Computed values

PBEsol+D3 predicts that Al$_2$B$_4$P$_5$N (Cm) has a hole effective mass m$_h$* harmonically averaged over directions of 0.392 m_e.

DFT (LDA) predicts that the point defect N$_\text{O}$ (next to 1 Ir and 2 Nb) in Ir$_2$NbVO$_8$ (Pmmm) (1 of 16 replaced) (remark: doubtful: it includes the strain energy of another functional's geometry) has a ΔE$_{sub}$ of 2.6 eV.

mBJ predicts that the neutral point defect Vac$_\text{Sb}$ in Al$_4$PAs$_2$Sb (Pmm2) (supercell of 32 atoms) has a computed largest eigenvalue gap in the neighborhood of the Fermi level of 0.594 eV and a computed electronic gap between occupied and empty levels of 0.331 eV.

MACE-MPA-0 (machine-learned potential) gives the neutral point defect Vac$_\text{Mg}$ (next to 8 Mg and 4 Sn) in Mg$_2$Sn (P$\bar{6}$2m) (36-atom host supercell, Sn-rich regime) a formation energy of 0.4 eV.

HSE06@PBE predicts that a freestanding sheet of 4H-GaSe (2 ML) has an E$_{vac}$ − E$_{VBM}$ of 5.9 eV. In experiments on GaSe (P-6m2), the ionisation energy is 5.4 eV (ultraviolet photoemission in ultrahigh vacuum).

DFT-PBE gives the (001) surface of Nb5CN4 (I4/m) (4.4 Å film) a work function φ of 3.2 eV.

DFT-PBE predicts that InAl$_2$GaO$_6$ (Cm) has a mean interatomic distance between gallium and its 4 nearest neighbouring atoms of 2.022 Å and a mean interatomic distance between aluminum and its 4 nearest neighbouring atoms of 1.797 Å.

PBE+D3 gives hcp Zn (10$\bar{1}$0) (11.4 Å thick layer) an average DOS within approximately ±0.4 eV of the Fermi level of 0.278 states/eV per atom.

DFT-PBEsol gives ordered Sn$_{0.25}$Ge$_{0.75}$ (11$\bar{2}$0) (R3m) (H-capped slab of thickness 4.2 Å) an E$_{vac}$ − E$_{VBM}$ of 4.9 eV.

DFT-PBE predicts that the point defect Hf$_\text{Ti}$ in a sheet of TiSe$_2$ (14.3% Hf doping) has a thickness t measured between outermost atomic centres of 3.153 Å, an avg. dopant–NN distance (6 neighbors) of 2.657 Å and a change in the in-plane area per atom of 2.153 %.

DFT-PBE gives ordered AlP$_{0.5}$As$_{0.5}$ (010) (Cm) (4.0 Å thick layer) an average distance from each atom to its closest neighbor of 2.343 Å, a film thickness (nucleus to nucleus) of 2.650 Å and a minimum distance between any two atoms of 2.306 Å.

SevenNet-0 (machine-learned potential) predicts that the neutral point defect Vac$_\text{Te}$ (site 8 of 9) in a sheet of Bi$_2$Sb$_4$Te$_9$ (30-atom host supercell, chemical potentials taken from the elemental phases) has a formation energy of 0.7 eV.

rev-vdW-DF2 gives a freestanding sheet of WSeTe (P$\bar{3}$m1) (1-layer) (remark: doubtful) an EA of 3.4 eV.

DFT (LDA) predicts that a neutral K-on-Lu antisite (KLu) in KLuF4 (potassium lutetium tetrafluoride) (R-3m) (calculated in a cell of 24 atoms) has a computed largest eigenvalue gap in the neighborhood of the Fermi level of 6.933 eV and a computed electronic gap between occupied and empty levels of 0.000 eV.

HSE06@PBE gives baddeleyite-type HfO$_2$ (010) (7.7 Å thick layer) a computed minimum direct band gap of 3.347 eV. In the lab, bulk HfO2 (monoclinic, P21/c) shows a smallest direct gap of 5.61 eV (powder, 300 K, diffuse reflectance).

revPBE gives ordered Sn$_{0.5}$Ge$_{0.5}$ (Imm2) (remark: doubtful: it includes the strain energy of another functional's geometry) a ΔE$_f$ of 0.1 eV/atom.